First-principles data

When Ga6Fe6Mg [P6/mmm, #191] is calculated with MACE-MPA-0 (machine-learned potential), the Hill shear modulus is 60.16 GPa, the VRH Young's modulus is 153.1 GPa, the C11 is 207.0 GPa, the C12 is 94.83 GPa, the C13 is 39.12 GPa and the C33 is 248.8 GPa.
In the lab, InP (F-43m) shows a shear modulus of 34.3 GPa (isotropic average of measured elastic constants) and a Young's modulus of 95 GPa (polycrystal). When wurtzite InP [P63mc] is calculated with DFT-LDA, the Hill shear modulus is 33.43 GPa, the VRH Young's modulus is 86.63 GPa, the C11 is 118.9 GPa, the C12 is 51.88 GPa and the C13 is 39.16 GPa.
We ran DFT (PBEsol) on GaIn2P3 [Imm2, #44] and found that its Hill shear modulus is 37.60 GPa, its VRH Young's modulus is 96.07 GPa, its Voigt-Reuss-Hill Poisson ratio ν_VRH is 0.277, its Vickers hardness predicted by an empirical model is 5.678 GPa and its longitudinal wave speed cL in a polycrystal is 5.142 km/s.
We ran PET-OMat-S (machine-learned potential) on TlIn2P3 [I-4m2] and found that its Hill shear modulus is 27.66 GPa, its VRH Young's modulus is 70.83 GPa, its C11 is 97.49 GPa, its C12 is 22.34 GPa, its C13 is 42.01 GPa and its C33 is 75.71 GPa.
We ran SevenNet-l3i5 (machine-learned potential) on Co2RhIr [P3m1, #156] and found that its Hill shear modulus is 101.0 GPa, its VRH Young's modulus is 269.8 GPa, its C11 is 401.1 GPa, its C12 is 224.7 GPa, its C13 is 185.7 GPa and its C33 is 480.2 GPa.
We ran rigid-ion Morse (force field) on ZnSnO3 [R32] and found that its Hill shear modulus is 75.70 GPa, its VRH Young's modulus is 196.2 GPa, its C11 is 268.9 GPa, its C12 is 112.8 GPa, its C13 is 97.82 GPa and its C33 is 285.9 GPa.
When AlGaAsSb [P3m1, #156] is calculated with DFT (PBE) (remark: doubtful), the Hill shear modulus is 22.89 GPa, the VRH Young's modulus is 60.15 GPa, the C11 is 82.90 GPa, the C12 is 52.35 GPa, the C13 is 25.72 GPa and the C33 is 111.0 GPa.
When PdNiSi2 [Pm] is calculated with MACE-MPA-0 (machine-learned potential), the Hill shear modulus is 65.03 GPa, the VRH Young's modulus is 170.8 GPa, the Voigt-Reuss-Hill Poisson ratio ν_VRH is 0.314, the longitudinal wave speed cL in a polycrystal is 5.916 km/s, the isotropic aggregate VS is 3.083 km/s and the elastic Debye temperature θD is 432.1 K.
When magnesium germanium nitride [P3m1, #156] is calculated with DFT (PBEsol), the Hill shear modulus is 71.68 GPa, the VRH Young's modulus is 183.5 GPa, the C11 is 251.5 GPa, the C12 is 98.04 GPa and the C13 is 68.02 GPa.
We ran DFT (PBE) on copper indium sulfide [P63/mmc, #194] and found that its Hill shear modulus is 14.40 GPa, its VRH Young's modulus is 39.86 GPa, its C11 is 69.27 GPa, its C12 is 32.15 GPa and its C13 is 44.53 GPa.
When AlInPSb [R3m, #160] (using the InGaPSb cell parameters) is calculated with PET-OMat-S (machine-learned potential), the Hill shear modulus is 29.23 GPa, the VRH Young's modulus is 74.13 GPa, the C11 is 98.32 GPa, the C12 is 34.43 GPa, the C13 is 26.41 GPa and the C33 is 108.2 GPa.
When Ti2TaCN2 [P3m1, #156] is calculated with MACE-MPA-0 (machine-learned potential), the Hill shear modulus is 88.90 GPa, the VRH Young's modulus is 240.9 GPa, the C11 is 495.8 GPa, the C12 is 181.4 GPa, the C13 is 128.7 GPa and the C33 is 623.9 GPa.
We ran SevenNet-0 (machine-learned potential) on Zn2RbBO3Br2 [R32, #155] and found that its Hill shear modulus is 10.87 GPa, its VRH Young's modulus is 28.76 GPa, its C11 is 70.74 GPa, its C12 is 30.75 GPa, its C13 is 15.26 GPa and its C33 is 23.97 GPa.
When PdCoBaAs2 [I-4m2, #119] is calculated with MACE-MPA-0 (machine-learned potential) (remark: not the ground state), the Hill shear modulus is 23.53 GPa, the VRH Young's modulus is 61.70 GPa, the C11 is 102.1 GPa, the C12 is 25.63 GPa, the C13 is 45.37 GPa and the C33 is 60.19 GPa.
We ran MACE-MPA-0 (machine-learned potential) on PbSiGe2 [P-4m2] and found that its Hill shear modulus is 17.11 GPa, its VRH Young's modulus is 45.53 GPa, its C11 is 69.62 GPa, its C12 is 25.46 GPa, its C13 is 37.64 GPa and its C33 is 62.45 GPa.
When Nb5TaN6 [Imm2, #44] is calculated with SevenNet-0 (machine-learned potential), the Hill shear modulus is 152.5 GPa, the VRH Young's modulus is 395.2 GPa, the Voigt-Reuss-Hill Poisson ratio ν_VRH is 0.295, the longitudinal wave speed cL in a polycrystal is 7.589 km/s, the isotropic aggregate VS is 4.090 km/s and the elastic Debye temperature θD is 609.9 K.
We ran Stillinger-Weber (force field) on Cd2SeTe [P3m1, #156] and found that its Hill shear modulus is 24.31 GPa, its VRH Young's modulus is 62.29 GPa, its C11 is 80.78 GPa, its C12 is 32.24 GPa, its C13 is 28.68 GPa and its C33 is 86.08 GPa.
When Al3P2As [P3m1] is calculated with PET-OMat-S (machine-learned potential), the Hill shear modulus is 44.24 GPa, the VRH Young's modulus is 111.3 GPa, the C11 is 143.8 GPa, the C12 is 47.41 GPa, the C13 is 38.44 GPa and the C33 is 153.4 GPa.
When strontium stannate [Pm-3m, #221] (using the BaSnO3 cell parameters) is calculated with DFT (PBE), the Hill shear modulus is 76.40 GPa, the VRH Young's modulus is 187.2 GPa, the C11 is 220.4 GPa, the C12 is 59.92 GPa and the C44 is 73.94 GPa.
We ran MACE-MPA-0+D3(BJ) (machine-learned potential) on yttrium orthoaluminate [R-3c, #167] (remark: doubtful: the cell is unstable against strain in DFT) and found that its Hill shear modulus is 117.2 GPa, its VRH Young's modulus is 294.6 GPa, its C11 is 365.4 GPa, its C12 is 165.6 GPa, its C13 is 94.48 GPa and its C33 is 377.0 GPa.
We ran PET-OMAD-S (machine-learned potential) on MgLiF2 [P4/mmm, #123] (P = 10 GPa) and found that its Hill shear modulus is 24.53 GPa, its VRH Young's modulus is 66.93 GPa, its C11 is 204.6 GPa, its C12 is 80.59 GPa, its C13 is 40.40 GPa and its C33 is 88.94 GPa.
When In3CoNi2 [Cmmm, #65] is calculated with PET-OMat-S (machine-learned potential), the Hill shear modulus is 46.96 GPa, the VRH Young's modulus is 122.3 GPa, the Voigt-Reuss-Hill Poisson ratio ν_VRH is 0.302, the longitudinal wave speed cL in a polycrystal is 4.481 km/s, the isotropic aggregate VS is 2.387 km/s and the elastic Debye temperature θD is 305.9 K.
We ran PET-MAD-S 1.6 (machine-learned potential) on CSi5 [P3m1, #156] and found that its Hill shear modulus is 62.78 GPa, its VRH Young's modulus is 157.2 GPa, its C11 is 173.1 GPa, its C12 is 54.31 GPa, its C13 is 62.95 GPa and its C33 is 261.5 GPa.
In the lab, Ge (Fd-3m) shows a shear modulus of 55 GPa (polycrystal, 298 K), a Young's modulus of 137.1 GPa (diamond, single crystal, in the (111) plane), a C11 of 126 GPa (diamond structure, 298 K), a C12 of 48.3 GPa (diamond, 300 K), a C44 of 67 GPa (single crystal, 293 K, ultrasonic) and a Poisson's ratio of 0.27 (diamond, 300 K). We ran GFN1-xTB (tight binding) on diamond-cubic germanium and found that its Hill shear modulus is 33.22 GPa, its VRH Young's modulus is 85.95 GPa, its C11 is 104.3 GPa, its C12 is 51.94 GPa, its C44 is 38.95 GPa and its Voigt-Reuss-Hill Poisson ratio ν_VRH is 0.294.